Simulation summary

At the HSE06 level, a sheet of WMoSe4 shows a theoretical band-gap energy of 2.12 eV.
Experimentally, V3Si (Pm-3n) has a formation enthalpy of -37 kcal/mol (A15, 298 K). At the PBE level, A15 V3Si (space group Pm-3n) shows a heat of formation of -0.47 eV atom⁻¹.
At the PBEsol level, SnBeTe2 (space group R-3m) (at 3 GPa) shows a theoretical band-gap energy of 0.00 eV.
At the PET-OMAD-S (machine-learned potential) level, ordered Mg₀.₄Zn₀.₆S₀.₈Se₀.₂ (space group R3m) shows a V/N of 21.2 Å3/atom.
At the SevenNet-l3i5 (machine-learned potential) level, lead cadmium telluride (PbCd₂Te₃) (space group Imm2) shows a lowest optical phonon frequency at Γ (imaginary shown as negative) of 13.84 1/cm.
According to optB88-vdW, cobalt nickel silicide (CoNi₃Si₄) (space group Pm) (under biaxial strain of +3% in the (010) plane, other dimensions fixed) has a near-Fermi-level density of states (DOS, window half-width ≈ 0.2 eV) of 0.285 states/eV per atom.
At the r2SCAN level, Ge₃SeTe₂ (space group P3̄m1) shows an a of 4.142 Å, a c-axis lattice parameter of 10.11 Å, a ρ of 6.100 g/cm³ and a mean distance to the closest neighbouring atom of 2.907 Å.
Measurements on LaFeO3 (Pnma) at ambient pressure find a volume of 12.14 Å³/atom (275 K, diffraction). According to CHGNet 0.3.0 (machine-learned potential), cubic LaFeO₃ (under 2 GPa pressure) has a V/N of 12.2 Å3/atom.
At the rev-vdW-DF2 level, WMoS2Se2 (space group P-6m2) (-1.2% biaxial strain in the (0001) plane) shows an E_strain of 4.690 meV atom⁻¹ and an avg. in-plane stress (+ = tension) of -3.138 GPa.
At the PBEsol level, MnPd₂ intermetallic (space group Pnma) ([001] axis strained uniaxially by +1.5%) shows a V/N of 14.3 Å3/atom.
At the SevenNet-l3i5 (machine-learned potential) level, ordered Cd₀.₅Hg₀.₅S₀.₅Te₀.₅ (space group P3m1) (under biaxial strain of -1.5% in the (0001) plane, other dimensions fixed) shows an E_strain of 3.861 meV atom⁻¹ and an avg. in-plane stress (+ = tension) of -1.354 GPa.
According to CHGNet 0.3.0 (machine-learned potential), ordered Mg₀.₂₅Zn₀.₇₅O (space group Amm2) ([001] axis strained uniaxially by +1.5%) has a V/N of 13.0 Å3/atom.